## monoclinic Mo₃ReS₈ in No. 6, +0.8% equibiaxial strain in (001)
PBE+D3(BJ) results
a-axis lattice constant: 5.507 angstrom
b: 3.163 angstrom
lattice parameter c: 12.06 angstrom
D_calc: 5.844 g/cc
average nearest-neighbour interatomic distance: 2.394 angstrom
smallest first-neighbour distance of molybdenum: 2.399 angstrom

## orthorhombic GaAl₂N₃ in No. 63
PBE results
a-axis lattice constant: 3.319 angstrom
b: 17.24 angstrom
lattice parameter c: 4.401 angstrom
D_calc: 4.370 g/cc
average nearest-neighbour interatomic distance: 1.903 angstrom

## tetragonal HfZr₂SnO₈ in No. 115
PBE results
a-axis lattice constant: 3.610 angstrom
lattice parameter c: 10.69 angstrom
D_calc: 7.242 g/cc
average nearest-neighbour interatomic distance: 2.063 angstrom

## tetragonal NiFe in No. 99, -1.5% equibiaxial strain in (001)
PBE results
a-axis lattice constant: 2.467 angstrom
lattice parameter c: 14.63 angstrom
D_calc: 8.540 g/cc
average nearest-neighbour interatomic distance: 2.467 angstrom
smallest first-neighbour distance of iron: 2.467 angstrom
maximum first-shell bond length around iron: 2.607 angstrom
measured: unstrained NiFe (tetrataenite, P4/mmm): density 8.28 g/cm³

## orthorhombic TiZrGe in No. 63, +1.2% equibiaxial strain in (001)
PBEsol results
a-axis lattice constant: 3.873 angstrom
b: 10.15 angstrom
lattice parameter c: 5.542 angstrom
D_calc: 6.457 g/cc
average nearest-neighbour interatomic distance: 2.678 angstrom
smallest first-neighbour distance of titanium: 2.634 angstrom

## monoclinic GeSi₅ in No. 12
PBEsol results
a-axis lattice constant: 6.678 angstrom
b: 11.57 angstrom
lattice parameter c: 6.374 angstrom
D_calc: 2.873 g/cc
average nearest-neighbour interatomic distance: 2.357 angstrom
β (conventional cell): 90.02 degrees

## rhombohedral NaMoSO in No. 160
PBEsol results
a-axis lattice constant: 3.054 angstrom
lattice parameter c: 19.88 angstrom
D_calc: 5.179 g/cc
average nearest-neighbour interatomic distance: 2.268 angstrom

## orthorhombic InGa₆Sb₇ in No. 44, +1.5% uniaxial deformation along [010]
PBEsol results
a-axis lattice constant: 4.365 angstrom
b: 31.02 angstrom
lattice parameter c: 6.120 angstrom
D_calc: 5.553 g/cc
average nearest-neighbour interatomic distance: 2.666 angstrom
smallest first-neighbour distance of antimony: 2.652 angstrom

## monoclinic Li₂Cr₂TeO₆ in No. 12
PBE+U results
a-axis lattice constant: 5.813 angstrom
b: 8.965 angstrom
lattice parameter c: 5.380 angstrom
β (conventional cell): 113.9 degrees

## AlTiGeN in P-6m2, at 3 GPa
rev-vdW-DF2 results
a-axis lattice constant: 3.049 angstrom
lattice parameter c: 15.37 angstrom
D_calc: 4.332 g/cc
average nearest-neighbour interatomic distance: 2.348 angstrom
smallest first-neighbour distance of titanium: 1.911 angstrom
maximum first-shell bond length around titanium: 1.911 angstrom

## tetragonal TaRu, -2% equibiaxial strain in (001)
PBE results
a-axis lattice constant: 2.998 angstrom
lattice parameter c: 3.505 angstrom
D_calc: 14.86 g/cc
average nearest-neighbour interatomic distance: 2.751 angstrom
smallest first-neighbour distance of tantalum: 2.751 angstrom
maximum first-shell bond length around tantalum: 3.505 angstrom
measured: unstrained TaRu (L1_0, P4/mmm): density 14.83 g/cm³; unstrained TaRu (P4/mmm): a = 3.02, c = 3.37 Å (diffraction)

## La2ScTaO7 in Cmmm
PBE results
a-axis lattice constant: 7.505 angstrom
b: 10.98 angstrom
lattice parameter c: 3.885 angstrom
D_calc: 6.389 g/cc
average nearest-neighbour interatomic distance: 2.151 angstrom

## La11Ni4In9 in Cmmm
PBE results
a-axis lattice constant: 15.13 angstrom
b: 22.65 angstrom
lattice parameter c: 3.833 angstrom
measured: a = 15.017 Å (polycrystal, powder X-ray diffraction, on the paper's own axes)

## NbW3Se8 in Pmm2
PBE+D3(BJ) results
a-axis lattice constant: 3.317 angstrom
b: 12.65 angstrom
lattice parameter c: 5.747 angstrom
D_calc: 8.785 g/cc
average nearest-neighbour interatomic distance: 2.542 angstrom
smallest first-neighbour distance of niobium: 2.567 angstrom

## trigonal Ga₅AlSb₆ in No. 156, 6 GPa
r2SCAN results
a-axis lattice constant: 4.219 angstrom
lattice parameter c: 20.61 angstrom
D_calc: 5.782 g/cc
average nearest-neighbour interatomic distance: 2.578 angstrom
smallest first-neighbour distance of antimony: 2.573 angstrom
maximum first-shell bond length around antimony: 2.596 angstrom

## hexagonal ordered Zn₀.₇₅Cd₀.₂₅Te in No. 186
PBEsol results
a-axis lattice constant: 8.704 angstrom
lattice parameter c: 7.164 angstrom
D_calc: 5.786 g/cc
average nearest-neighbour interatomic distance: 2.651 angstrom